PBEsol gives a neutral missing Ta atom in Mo2N4TaW (P-3m1) (32-atom cell, μi = μi(pure element)) a formation enthalpy of 1.02 eV.
r2SCAN gives a Hg atom occupying an Al lattice site (next to 3 Ir, 2 Ni and 3 Rh) in Al3IrNiRh (P3m1) (1/18 substitution) a density of states within about 0.4 eV of the Fermi energy of 0.477 states/eV per atom.
HSE06 gives the Hf2MgS4 (001) surface (C2/m) (16.4 Å thick film) (remark: doubtful: it includes the strain energy of another functional's geometry) a surface energy per unit area of 1.60 J/m².
PBEsol predicts that HfMgN2 (I4_1/amd) has a calculated widest band gap in the vicinity of the Fermi level of 0.688 eV and a calculated electronic gap between occupied and empty levels of 0.688 eV.
PBEsol predicts that a N atom occupying an O lattice site (site 1 of 8) in Mg3O4Zn (R3m) (12.5% N doping) has a calculated widest band gap in the vicinity of the Fermi level of 2.042 eV and a calculated electronic gap between occupied and empty levels of 0.000 eV.
PBEsol predicts that a neutral Si vacancy (site 6 of 13) in Sn3Si13 (Cm) (48-atom cell) has a mean outward relaxation of the nearest neighbours around the defect of -0.431 Å and a maximum host-atom displacement Δr_max of 0.479 Å.
PBEsol predicts that Mg5Ni4Sr2Zn (Cmmm) has a transverse elastic wave velocity in the polycrystal of 2.664 km/s and an elastic-constant Debye temperature TD of 328.6 K.
r2SCAN gives CePd2Si2 (I4/mmm) a density of states within about 0.2 eV of the Fermi energy of 0.768 states/eV per atom, a spin polarization near EF of 31.98 % and a maximum site-projected spin moment of 0.733 μ_B. Experiment gives it an ordered moment of 0.7 μB (tetragonal ThCr2Si2 type, for Ce, neutron scattering).
r2SCAN+SOC gives Al10Nb3Ti3 (Cmmm) a density of states within about 0.4 eV of the Fermi energy of 0.483 states/eV per atom.
LDA predicts that the (010) surface of Ga2SSeTe (Cc) (13.7 Å film) (remark: doubtful: it includes the strain energy of another functional's geometry) has a surface energy per unit area of 0.69 J/m².
PBEsol predicts that N substituting for O (next to 1 Ti) in K2Ti2O5 (C2/m) (1 in 20) has an energy of substitution of 5.58 eV.
r2SCAN+SOC predicts that a N atom occupying a C lattice site in CGe3Mo5 (P6_3/mcm) (1/4 substitution) has a density of states within about 0.4 eV of the Fermi energy of 0.687 states/eV per atom.
EAM (force field) predicts that Ag7AuCu (Cm) has an average volume per atom of 16.5 Å3/atom.
MACE-MPA-0 (machine-learned potential) gives C4Hf3Mo2N2Ti (C2) a GH of 153.2 GPa, a Hill-averaged Young's modulus of 386.4 GPa, a maximum zone-centre phonon frequency ω_max of the modelled cell of 663.5 cm-1, a Poisson's ratio νH in the Hill approximation of 0.262, a longitudinal sound velocity vl (polycrystalline) of 6.748 km/s and a transverse elastic wave velocity in the polycrystal of 3.835 km/s.
LDA gives the AuSn (100) surface (Pnma) (17.3 Å thick film) a density of states within about 0.2 eV of the Fermi energy of 0.478 states/eV per atom.
optPBE-vdW gives the Ba2O8Sn3 (110) surface (C2/m) (17.1 Å thick film) an E_vac − E_VBM of 5.11 eV.
HSE06 gives a Hf atom occupying a Nb lattice site in Co4NbNi (F-43m) (1/4 substitution) (remark: doubtful: it includes the strain energy of another functional's geometry) an energy of substitution of -1.08 eV.
r2SCAN gives a neutral Hf vacancy (site 2 of 2) in HfTaNbN3 (P3m1) (48-atom cell) a mean outward relaxation of the nearest neighbours around the defect of 0.038 Å and a maximum host-atom displacement Δr_max of 0.072 Å.
vdW-DF3-opt2 predicts that the CaSi2Zn2 (100) surface (I4/mmm) (6.3 Å thick film) has a calculated energy band gap of 0.00 eV.
r2SCAN gives MgO3V (Cmcm) a calculated electronic gap between occupied and empty levels of 1.811 eV.
LC-ωPBE gives a C atom occupying a N lattice site (site 3 of 3) in AlIn4N5 (I-4m2) (1/25 substitution) a calculated widest band gap in the vicinity of the Fermi level of 5.946 eV, a calculated electronic gap between occupied and empty levels of 5.946 eV, a total spin magnetic moment of the cell of 1 μ_B and a maximum site-projected spin moment of 0.460 μ_B.
HSE06 predicts that YBiO4 (C2/c) has an average volume per atom of 13.1 Å3/atom.
mTASK gives a freestanding sheet of OTeZr (P4/nmm) (1-layer) an E_vac − E_VBM of 5.32 eV.
LDA predicts that the AsGa (100) surface (P4_2/mnm) (13.8 Å thick film) has an E_vac − E_VBM of 5.09 eV. As measured, AsGa (F-43m) has an ionisation energy of 5.54 eV ((100) face, average over various surface reconstructions).
PBEsol predicts that a Mo atom occupying a Mg lattice site in antifluorite GeMg2 (Fm-3m) (1/32 substitution) (remark: doubtful) has an energy of substitution of 2.75 eV.
r2SCAN predicts that a (110)-cut slab of Cu2MnRb2Te4 (film thickness ~8 Å, plane indexed on the ordered lattice, S replacing the outermost Te atoms) has a net spin moment of 0.33 μ_B/atom.
vdW-DF-cx predicts that the (001) surface of InTaO4 (C2/m) (19.9 Å film) has an electron affinity χ of 5.84 eV.
HSE06 predicts that the CuSr (11-20) surface (R-3m) (8.5 Å thick film) (remark: doubtful: it includes the strain energy of another functional's geometry) has a surface energy per unit area of 0.57 J/m².
PBEsol gives the TaTiW2 (110) surface (F-43m) (4.5 Å thick film) a density of states within about 0.2 eV of the Fermi energy of 1.374 states/eV per atom.
LDA gives Ge2SiSn (P-4m2) a calculated electronic gap between occupied and empty levels of 0.000 eV.
r2SCAN gives Sb substituting for As (site 4 of 6) in BaAs2 (Pc) (1 in 24) an a-axis lattice constant of 6.631 Å, a b-axis lattice constant of 12.84 Å, a cell length c of 8.165 Å, an average distance from the dopant site to its 2 nearest neighbors of 2.634 Å and a lattice volume change on a per-atom basis of 1.242 %.
PBEsol gives K2Ir2Te3Se (Cm) an average volume per atom of 26.4 Å3/atom.